Formula & Symmetry & System & Method & Remark & Result & expt. \\
\hline
MgPtO3 & Cmcm & - & r2SCAN+D3(BJ) & - & average volume per atom 10.0 Å³/atom & - \\
CdBa$_{2}$O$_{3}$ & Immm & - & GGA-PBEsol & - & electron effective mass m* 0.35 m_e & - \\
PdTiGe & P$\bar{6}$2m & - & HSE03 & - & average volume per atom 15.5 Å³/atom & volume = 15.52 Å³/atom (293 K, diffraction) \\
RbK2LaBr6 & R3 & - & M05 & - & computed band gap 6.60 eV & - \\
SnS$_{2}$ & P2$_{1}$/c & - & TPSSh & - & computed band gap 2.61 eV & SnS2 (2H polytype, hexagonal layered, P-3m1): band gap = 2.25 eV (single crystal, 300 K, FTIR optical absorption) \\
MgNi$_{2}$IrB & P4/mmm & at the lattice parameters of IrNi$_{2}$InB & OFR2 & - & computed band gap 0.00 eV & - \\
InAgPtSc & F$\bar{4}$3m & - & HSE06 hybrid DFT & - & C44 68.50 GPa; VRH Poisson's ratio 0.358 & - \\
CuAg$_{3}$ & Pmm2 & - & HSE06 hybrid DFT & without LO-TO splitting & highest Γ-point phonon frequency 175 cm-1 & - \\
Al$_{3}$BN$_{2}$Sb$_{2}$ & P3m1 & - & HISS & - & electronic density of states near the Fermi level (within about 0.2 eV) 0.144 states/eV per atom & - \\
1T-PtS$_{2}$ & - & +2.25% shear, axes [1$\bar{1}$00] and [0001] & M05-2X & - & computed lowest direct bandgap 3.728 eV & - \\
1T-NbSe$_{2}$ & P$\bar{3}$m1 & +3.6% shear, axes [11$\bar{2}$0] and [0001] & rVV10 & - & electronic density of states near the Fermi level (within about 0.2 eV) 0.648 states/eV per atom; average Fermi velocity 4.276 10⁵ m/s; strain energy per atom 1.351 meV/atom; shear stress 0.527 GPa & - \\
Cs4Br3I & Cmmm & - & r2SCAN meta-GGA & - & computed band gap 4.55 eV & - \\
SnNiCuAgTe$_{4}$ & I$\bar{4}$ & - & DFT-LDA & doubtful: it includes the strain energy of another functional's geometry & ΔE$_{f}$ -0.05 eV atom⁻¹ & - \\
Nb$_{4}$VN$_{5}$ & P$\bar{6}$m2 & - & r2SCAN meta-GGA & - & average volume per atom 10.4 Å³/atom & - \\
MnCuGdGe$_{2}$ & I$\bar{4}$m2 & biaxially strained by -2.4% in the (100) plane & GGA-PBEsol & - & electronic density of states near the Fermi level (within about 0.2 eV) 0.539 states/eV per atom; spin polarization near the Fermi level -26.60 %; largest local magnetic moment (spin contribution) 7.059 μ_B; strain energy per atom 12.45 meV/atom; direction-averaged in-plane stress σ$_{ip}$ (positive for tension) -5.131 GPa & - \\
Te$_{4}$Bi$_{3}$AsSe$_{2}$ & Cm & - & vdW-DF-cx & - & ΔE$_{f}$ -0.25 eV atom⁻¹ & - \\